First-principles data

## BaS$_{3}$Ti in P4mm
DFT (PBEsol) results
mean atomic volume: 21.6 Å³/atom
lab value: BaS3Ti (P63/mmc): volume = 22.92 Å³/atom (diffraction)

## Cu2S3 in Fdd2
r2SCAN meta-GGA results
mean atomic volume: 17.9 Å³/atom

## CuPtW in P$\bar{6}$m2
r²SCAN+SOC results
calculated bandgap: 0.00 eV

## orthorhombic HgO, (001) biaxial strain, ε = +1%
HSE06+D3 results
calculated direct gap E$_{g}$,dir: 3.015 eV
E$_{strain}$: 0.655 meV atom⁻¹
average of the two in-plane principal stresses (tension taken as positive): 0.752 GPa

## IrRu in C2/m
TM results
mean density of states in a window of roughly ±0.4 eV centred on E$_{F}$: 0.961 states/eV per atom
mixing energy relative to Ru and Ir in the P63/mmc structure: -78.31 meV atom⁻¹

## AlGa$_{5}$P$_{4}$Sb$_{2}$ in Pmm2
B1WC results
calculated direct gap E$_{g}$,dir: 1.110 eV

## B$_{2}$FeInO$_{6}$ in R$\bar{3}$, uniaxially strained by -1% along [11$\bar{2}$0]
HSE06 hybrid DFT results
remark: not the ground state
mean atomic volume: 9.7 Å³/atom

## Lu4N2O3 in C2/m
r2SCAN meta-GGA results
E$_{form}$: -2.83 eV atom⁻¹

## Hg$_{2}$S$_{2}$Se$_{2}$Si in P1
MACE-MPA-0 (machine-learned potential) results
bulk modulus K: 30 GPa

## Ge$_{2}$Mo$_{3}$Nb$_{3}$Si in P$\bar{6}$2m
r2SCAN meta-GGA results
intrinsic resistivity at 300 K: 67.3 μΩ-cm

## NaRbS in F$\bar{4}$3m
DD-RSH-CAM results
calculated bandgap: 4.13 eV

## Cd$_{3}$Mg$_{2}$S$_{5}$ in R$\bar{3}$m, (10$\bar{1}$0) biaxial strain, ε = +1%
SCAN0 results
calculated direct gap E$_{g}$,dir: 3.361 eV

## In$_{2}$N$_{4}$ScY in P4mm, uniaxially strained by -2% along [001]
r2SCAN meta-GGA results
mean lateral strain ε$_{lat}$: 0.670 %

## AuCs$_{3}$SSe in R3c
DFT (PBEsol) results
Debye temperature Θ$_{D}$ from the average sound velocity: 102.9 K

## AlGaN$_{2}$ in P3m1
DFT-LDA results
energy difference ΔE with respect to the R3m phase: -11.28 meV atom⁻¹

## Al$_{4}$As$_{2}$GaSb$_{3}$ in I$\bar{4}$m2
PBE0 results
calculated direct gap E$_{g}$,dir: 2.259 eV